First-principles data

Q: What does PET-OMat-S (machine-learned potential) give for Mo2PtAg (space group Pmm2)?
A: The ΔE_f is 0.12 eV/atom.

Q: What does MACE-MPA-0 (machine-learned potential) give for A-type Sc2O3 (remark: without LO-TO splitting)?
A: The ω_max(Γ) is 532 cm⁻¹.
Experiment gives Sc2O3 (Ia-3) a highest zone-centre phonon of 669 cm⁻¹ (powder, Raman).

Q: What does PET-OMat-S (machine-learned potential) give for Te (space group Pm-3m)?
A: The volume per atom is 32.9 Å^3/atom.
In experiments on Te (P3121), the volume is 34.00 Å³/atom (diffraction).

Task: estimate the PBE result for indium copper oxide (InCu7O4) (space group C2/m).
Answer: m_e* 0.20 m0